Calculated properties

MoCoB (P-62m) by MACE-MPA-0 (machine-learned potential) -> elastic stiffness constant C44 188.5 GPa, frequency of the highest optical mode at Γ in the computed cell 540.1 1/cm, ν (Hill average) 0.325, longitudinal acoustic velocity (polycrystalline average) 7.579 km s⁻¹, transverse elastic wave velocity in the polycrystal 3.863 km s⁻¹, Debye temperature derived from elastic moduli 594.2 K
PtNiSi (#156) by PET-OMat-S (machine-learned potential) -> elastic stiffness constant C44 59.37 GPa
CoNiTiSnO6 (R3) by MACE-MPA-0 (machine-learned potential) -> elastic stiffness constant C44 69.74 GPa, frequency of the highest optical mode at Γ in the computed cell 655.8 1/cm, energy relative to the composition-weighted average of Ni₂TiSnO₆ and Co₂TiSnO₆ in their R3 forms 4.771 meV atom⁻¹
CdHgZnS3 (P3m1) by PET-MAD-S 1.6 (machine-learned potential) -> elastic stiffness constant C44 16.01 GPa
TiMoC (P3m1) by PET-OMAD-S (machine-learned potential) -> elastic stiffness constant C44 43.79 GPa
PtCuAl₃ (#156) by PET-MAD-S 1.6 (machine-learned potential) -> elastic stiffness constant C44 70.98 GPa
TaSiC₂ (#186) by PET-OMat-S (machine-learned potential) -> elastic stiffness constant C44 44.16 GPa
Fe2CoNi (P4/mmm) by EAM (force field) -> elastic stiffness constant C44 97.17 GPa
In₂Ga₂AlAs₅ (#160) by PET-MAD-S 1.6 (machine-learned potential) -> elastic stiffness constant C44 29.15 GPa
HfTiSiGeO₈ (#119) by SevenNet-l3i5 (machine-learned potential) -> elastic stiffness constant C44 83.72 GPa, frequency of the highest optical mode at Γ in the computed cell 985.4 1/cm, energy relative to the composition-weighted average of HfTiSi₂O₈ and HfTiGe₂O₈ in their I4̄m2 forms -3.623 meV atom⁻¹, ν (Hill average) 0.323, longitudinal acoustic velocity (polycrystalline average) 7.643 km s⁻¹, transverse elastic wave velocity in the polycrystal 3.904 km s⁻¹
NaInS₂ (#166) by r2SCAN+D4 -> elastic stiffness constant C44 30.77 GPa, ν (Hill average) 0.241, longitudinal acoustic velocity (polycrystalline average) 4.986 km s⁻¹, transverse elastic wave velocity in the polycrystal 2.913 km s⁻¹, Debye temperature derived from elastic moduli 350.2 K
Fe₂Co₃Ga (#123) by PET-OMat-S (machine-learned potential) -> elastic stiffness constant C44 118.4 GPa
TiNbCN (#187) by PET-OMat-S (machine-learned potential) -> elastic stiffness constant C44 128.1 GPa, ν (Hill average) 0.354 [experimental value: TiNbCN (alloy, Fm-3m): Poisson's ratio = 0.22 (sound velocity)]
TaNbC (#156) by PET-OMAD-S (machine-learned potential) -> elastic stiffness constant C44 65.83 GPa
Zr₃Ta₃Al₂C₄ (#164) by PET-MAD-S 1.6 (machine-learned potential) -> elastic stiffness constant C44 145.6 GPa, ν (Hill average) 0.220
CaZrS₃ (#155) by PET-MAD-S 1.6+D3(BJ) (machine-learned potential) -> elastic stiffness constant C44 34.84 GPa